PET-MAD-S 1.6 (machine-learned potential) run on GaSe (Fm-3m) finished: volume per atom = 20 A^3/atom; vs lab value: GaSe (P63/mmc): volume = 24.13 Å³/atom (diffraction)